{"compound": "copper monoxide", "space_group": "P63mc", "method": "LDA", "K0 [GPa]": 163}
{"compound": "B2 W0.5Mo0.5", "system": "initialized in the P4/mmm phase", "method": "EAM (force field)", "K0 [GPa]": 295}
{"compound": "NaCl-type stannous sulfide", "method": "GGA-PBE", "K0 [GPa]": 54, "observed": "SnS (Pnma): bulk modulus 36.6 GPa (synchrotron powder XRD under pressure)"}
{"compound": "WCrO6", "space_group": "P4/mmm", "method": "MACE-MPA-0 (machine-learned potential)", "K0 [GPa]": 136}